Simulation summary

With HSE06 hybrid DFT, we obtain for hexagonal NaAgS (P63/mmc) a theoretical density of 4.363 g/cc, an avg. NN distance r_NN of 2.712 Å, a lattice parameter a of 4.321 Å, a c of 7.671 Å and an average distance from the Na site to its 12 nearest neighbors of 3.147 Å.
With r2SCAN meta-GGA, we obtain for In2BAl2N5 (R3m) a theoretical density of 5.250 g/cc, an avg. NN distance r_NN of 1.831 Å, a lattice parameter a of 3.178 Å, a c of 39.53 Å and an average distance from the B site to its 4 nearest neighbors of 1.804 Å.
Calculations on monoclinic Cs4BiSb3N4 (Cm) with r2SCAN meta-GGA yield a theoretical density of 4.321 g/cc, an avg. NN distance r_NN of 2.485 Å, a lattice parameter a of 19.00 Å, a unit cell dimension b of 5.265 Å, a c of 9.141 Å and an interaxial angle β in the conventional cell of 102.5 degrees.
Calculations on rhombohedral RbLuSe2 (R-3m) with DFT (PBEsol) yield a theoretical density of 6.084 g/cc, an avg. NN distance r_NN of 2.954 Å, a lattice parameter a of 4.097 Å, a c of 23.56 Å and an average distance from the Lu site to its 6 nearest neighbors of 2.815 Å. In experiments on it, a = 4.129, c = 23.614 Å (153 K, X-ray diffraction).